First-principles data

YSc2Te3 in P63/mmc / r²SCAN / formation energy: -1.38 eV/atom
Ti3Rh5 in Cmmm / GGA-PBE / density: 9.32 g/cm³ / energy above competing phases: 13 meV/atom / cohesive energy: 6.32 eV/atom / states at Fermi level: 0.54 per eV per atom
AgHg2AsBr2 in I-42d / r²SCAN / formation energy: -0.35 eV/atom
Ca2SF2 in P-3m1 / r²SCAN / formation energy: -3.50 eV/atom
CaRu2P2 in I4/mmm, wavelength: 633, thickness: 10 / r²SCAN / chroma C*: 2 / share of sunlight that a flat surface absorbs: 52 % / transmittance of daylight through a film 10 nm thick: 29 % / width of the hyperbolic range of photon energy: 0.00 eV / contrast of the reflectance between polarisations at 633 nm: 14 points
lithium aluminium sulfate in P-4 / r²SCAN / magnetic moment: 0.00 μB/atom
ordered Ga0.5Al0.5As in P3m1 / r2SCAN, of the electrons alone, at long wavelengths / birefringence: 0.040 / refractive index: 3.113
Ho2O2(CN2) in P-3m1 / GGA-PBEsol / rise of pressure for each kelvin at fixed volume and 300 K by PBEsol: 3.13 MPa/K / absolute value of the mean linear thermal expansion at 300 K by PBEsol: 7.9 10⁻⁶/K
Zn2GaSbN4 in I-4 / GGA-PBEsol / magnetic moment: 0.00 μB/atom
Ti2B2N in R-3m / r²SCAN / density: 4.90 g/cm³ / energy above competing phases: 25 meV/atom / cohesive energy: 6.73 eV/atom / states at Fermi level: 0.20 per eV per atom
HfGeTe2Se in C2/m / r2SCAN+rVV10 / magnetic moment: 0.00 μB/atom
Tb3ONSe2 in C2/m / r²SCAN / formation energy: -2.59 eV/atom
YScS2 in P63/mmc / r²SCAN / density: 4.21 g/cm³ / energy above competing phases: 21 meV/atom / states at Fermi level: 0.43 per eV per atom
Y5C3H4 in R-3m / r²SCAN / density: 4.66 g/cm³ / energy above competing phases: 68 meV/atom / cohesive energy: 4.97 eV/atom / states at Fermi level: 0.16 per eV per atom
LaBO3 in Pnma, temperature: 300, grain: 20 / Boltzmann equation in r2SCAN / mean lattice thermal conductivity at 300 K by the Boltzmann equation in r2SCAN: 4.19 W/(m K) / lattice thermal conductivity in its worst direction at 300 K by the Boltzmann equation in r2SCAN: 4.05 W/(m K) / ratio of the best direction's lattice thermal conductivity to the worst's at 300 K by the Boltzmann equation in r2SCAN: 1.08 / mean width of the phonons, as a share of their frequency, at 300 K by the Boltzmann equation in r2SCAN: 2.2 % / share of the lattice thermal conductivity that is tunnelling between modes at 300 K by the Boltzmann equation in r2SCAN: 7 % / lattice thermal conductivity in r2SCAN at 300 K in grains of 20 nm: 2.3 W/(m K)
MgIn in Pm-3m / r²SCAN / volume: 22.8 Å³/atom [measured: MgIn (P4/mmm): volume = 23.03 Å³/atom (diffraction)]
bismuth telluride iodide in Pnma / derived from perturbation theory for the dielectric response (r2SCAN) / largest principal refractive index: 3.52 / mean Born charge of Bi: 3.78 e
LiHg3 in P63/mmc / r²SCAN / density: 11.76 g/cm³ / cohesive energy: 0.95 eV/atom / states at Fermi level: 0.27 per eV per atom
CsNaAu2Te2 in Ibam / r²SCAN (remark: without LO-TO splitting) / highest zone-center phonon: 207 cm-1
HNO3 in Cmc21 / r2SCAN+rVV10 / density: 1.86 g/cm³ / energy above competing phases: 27 meV/atom / cohesive energy: 3.61 eV/atom [measured: HNO3 (P21/c): density = 1.895 g/cm³ (single crystal, calculated from lattice constants, X-ray)]
half-Heusler MgPdSb / GGA-PBEsol / resistivity at 300 K: 10.0 μΩ cm
Ag2SrO2 in I41/amd / r²SCAN / volume: 16.7 Å³/atom
Th2Pb in I4/mcm / isotropic Eliashberg theory in r2SCAN / superconducting temperature by isotropic Eliashberg theory in r2SCAN: 0.0 K
Nb3O7F in Cmm2 / HSE / theoretical least direct gap: 4.31 eV